Computed values

Q: What does PET-OMAD-S (machine-learned potential) give for PtSTe [No. 216]?
A: The GH is 22.18 GPa, the Hill-averaged Young's modulus is 58.88 GPa, the elastic stiffness c11 is 79.84 GPa, the elastic stiffness c12 is 45.34 GPa, the elastic stiffness c44 is 26.24 GPa and the Poisson's ratio (Hill) is 0.327.

Q: What does PBEsol give for Cu₃Pt₂Co [No. 47] (+1.5% biaxial strain parallel to (001))?
A: The longest Cu–neighbour distance in the first coordination sphere is 2.716 Å and the strain along the (001) plane normal is -1.208 %.

Task: estimate the PBEsol result for KCs₂AsF₆ [No. 225].
Answer: cell volume per atom 19.5 A^3/atom

Q: What does r2SCAN give for Cu₃Pt₂Ir₂ [No. 12]?
A: The DOS within ~0.2 eV of EF is 0.883 states/eV per atom.

Task: estimate the r2SCAN result for AlPt₃ [No. 139].
Answer: enthalpy of formation -0.60 eV/atom
When AlPt3 (P4/mbm) is measured, the formation enthalpy is -280 kJ/mol (quoted from the de Boer 1988 and Pretorius 1991 compilations).

Task: estimate the PBEsol+DMFT result for Co₇Fe [No. 47].
Answer: largest screened d-shell local moment in the paramagnetic phase 1.924 μ_B and maximum equal-time d-shell moment 2.456 μ_B

Task: estimate the SevenNet-l3i5 (machine-learned potential) result for Ga₃AlAg₄Se₈ [No. 5] (remark: without LO-TO splitting).
Answer: highest-frequency Γ mode without LO–TO splitting 332 cm^-1

Task: estimate the PBEsol result for CrRb₃Te₄ [No. 217].
Answer: calculated VBM–CBM gap 0.00 eV

Q: What does PBEsol give for RhNaS₂ [No. 164]?
A: The enthalpy of formation is -0.83 eV/atom.

Task: estimate the SevenNet-0 (machine-learned potential) result for Bi₄Cd₅Sr [No. 164] (-1% [112̄0] uniaxial strain) (remark: doubtful: the cells may differ in a second way, such as a distortion that only some of them made, so their differences needn't come from the stated change).
Answer: cell volume per atom 32.6 A^3/atom

Task: estimate the HSE06 result for Pt3Ag2Cu2 [C2/m] (on the lattice of Co3Ag2Cu2).
Answer: DOS within ~0.2 eV of EF 0.387 states/eV per atom

Task: estimate the TASK result for Ca2SeF2 [P-3m1].
Answer: calculated lowest direct bandgap 5.084 eV